DFT results

According to LDA, a substitutional selenium impurity at the oxygen site (next to 2 Nb and 1 W) in monoclinic Nb₂WVO₈ (space group P2/m) (1 of 16 replaced) has a lattice constant a of 4.900 Å, a lattice constant b of 2.879 Å, a lattice constant c of 9.627 Å, a mean distance from the doped site to its 3 nearest neighbours of 2.405 Å and a change in volume per atom of 5.066 %.

At the GGA-PBEsol level, the (11-20) trigonal Ga₃PAsSb surface (space group P3m1) (8.1 Å slab) shows an ionization energy of 4.88 eV.

According to r²SCAN+D3(BJ), a substitutional indium impurity at the silicon site in orthorhombic silicon disulfide (1 of 16 replaced) has a net spin moment of the cell of 0.962 μB and a largest spin moment on one atom of 0.058 μB.

At the PET-OMAD-S (machine-learned potential) level, orthorhombic Nb₂AsP (space group Imm2) (remark: without LO-TO splitting) shows a top optical phonon of 361 cm-1.

According to RPBE, a neutral vacant oxygen site (site 4 of 6) in orthorhombic HfZr₃O₈ (space group Amm2) (24-atom host supercell, chemical potentials taken from the elemental phases) (remark: doubtful: it includes the strain energy of another functional's geometry) has a defect formation energy of 5.47 eV.

At the PET-MAD-S 1.6 (machine-learned potential) level, the (100) surface of Ga4AlAs5 (space group Imm2) (6.0 Å film) shows a surface energy of 0.76 J/m2.

According to LDA, a freestanding sheet of rhombohedral GeSb₂Se₄ (space group R3m) (1L) (remark: doubtful) has an ionization energy of 4.89 eV.

When SnO2 (rutile, P42/mnm) is measured, the ionisation energy is 8.5 eV. At the HSE06@PBE level, the (0001) trigonal tin dioxide surface (space group P3₁21) (12.8 Å slab) shows an ionization energy of 8.79 eV.

At the GGA-PBEsol level, the (001) monoclinic TiSiGe surface (space group P2/c) (8.4 Å slab) shows a mean distance to the nearest neighbour of 2.518 Å, a distance between the film's outermost nuclei of 7.484 Å and a shortest distance between two atoms of 2.467 Å.

According to PET-OMat-S (machine-learned potential), the (100) tetragonal SrCuNiAs₂ surface (space group I-4m2) (6.2 Å slab) has a surface energy of 0.80 J/m2.

At the PET-OMat-S (machine-learned potential) level, the (001) tetragonal Fe₂Co₃ surface (space group I4/mmm) (7.1 Å slab) shows a surface energy of 2.57 J/m2.

At the HSE06 level, trigonal MnFe₅Se₆ (space group P-3m1) shows a largest spin moment on one atom of 4.114 μB.

At the LDA level, a (11-20)-oriented surface of akimotoite (magnesium metasilicate) (9.4 Å slab) shows an electron affinity of 3.26 eV.

At the SCC-DFTB (tight binding) level, the (10-11) rhombohedral silver surface (space group R-3m) (12.3 Å slab) shows a density of states within about 0.2 eV of the Fermi level of 0.331 states/eV per atom.

According to MS2, trigonal HfZrN₂ (space group P3m1) has a density of states within about 0.4 eV of the Fermi level of 0.321 states/eV per atom.

At the rVV10 level, Hf2S2SeTe (space group P3m1) shows a lattice constant a of 3.775 Å and a lattice constant c of 12.42 Å.

According to RPBE, a sheet of Mo2S3Te has a calculated band gap of 1.38 eV.

At the optB86b-vdW level, the (111) Cu3Au-type TiZn₃ surface (13.4 Å slab) (remark: doubtful: it includes the strain energy of another functional's geometry) shows a surface energy of 1.66 J/m2.

According to LDA, CsCl-type LiHg (space group Pm-3m) has a calculated band gap of 0.00 eV.

According to GGA-PBEsol, SnGeO4 (space group P21/c) has a lattice constant a of 5.474 Å, a lattice constant b of 4.637 Å, a lattice constant c of 5.486 Å, a density of 6.572 g/cm³, a mean distance to the nearest neighbour of 1.919 Å and a β of the conventional cell of 112.1 °.

At the r²SCAN level, the (100) surface of Sc2GaN3 (space group Cmc21) (16.1 Å film) shows an electron affinity of 1.67 eV.

At the vdW-DF-cx level, a substitutional lead impurity at the aluminum site (site 2 of 4) in rhombohedral GaAl₄PSb₄ (space group R3m) (1 of 16 replaced) (remark: doubtful: the moment doesn't fit the electron count, so bands are partly filled on this k-mesh) shows a net spin moment of the cell of 0.550 μB and a largest spin moment on one atom of 0.096 μB.

At the GGA-PBEsol level, the (100) monoclinic magnesium metagermanate surface (space group C2/m) (16.0 Å slab) shows a mean distance to the nearest neighbour of 1.873 Å, a distance between the film's outermost nuclei of 14.88 Å and a shortest distance between two atoms of 1.757 Å.

At the SevenNet-0+D3(BJ) (machine-learned potential) level, a substitutional sulfur impurity at the arsenic site in rhombohedral Al₂PAs (space group R3m) (+1.2% biaxial strain in the (0001) plane (cubic {111}), 1 in 7 substituted) shows a substitution energy of -0.93 eV.